Simulation summary

In the lab, LaCrO3 (Pnma) shows a formation enthalpy of -1536 kJ/mol (298.15 K, from solid-state cell emf measured at 875-1175 K). Within r²SCAN+U, LaCrO₃ (space group No. 204) is found to have an energy of formation of -3.18 eV/atom.
Experiment gives Ni2TiSn (Fm-3m) a formation enthalpy of -187 kJ/mol, or -0.485 eV/atom (298 K, direct reaction calorimetry). Ni₂TiSn (space group No. 194) was studied in r2SCAN meta-GGA, where its energy of formation equals -0.39 eV/atom.
TiCoIrPd (space group No. 47) was studied in r2SCAN meta-GGA, where its energy of formation equals -0.53 eV/atom.
AcSCl (space group R-3m) was studied in r2SCAN meta-GGA, where its energy of formation equals -2.71 eV/atom.
Within r2SCAN meta-GGA, EuAcO₃ (space group No. 62) is found to have an energy of formation of -3.35 eV/atom.
Cs3SeS2 (space group P-62m) was studied in r²SCAN+rVV10, where its energy of formation equals -1.14 eV/atom.
Within r2SCAN meta-GGA, HfNiIr2 (space group Cmcm) is found to have an energy of formation of -0.68 eV/atom.
Cs₂RbAgF₄ (space group No. 139) was studied in r2SCAN meta-GGA, where its energy of formation equals -2.37 eV/atom.
CuScSnSe₃ (space group No. 40) was studied in r2SCAN meta-GGA, where its energy of formation equals -0.99 eV/atom.
Within DFT (PBE), TbB₂C₂ (space group No. 127) is found to have an energy of formation of -0.45 eV/atom.
LuTiSi (space group P4/nmm) (no spin) was studied in r2SCAN meta-GGA, where its energy of formation equals -0.71 eV/atom.
WReC (space group No. 194) (spin-restricted) was studied in r2SCAN meta-GGA, where its energy of formation equals 0.04 eV/atom.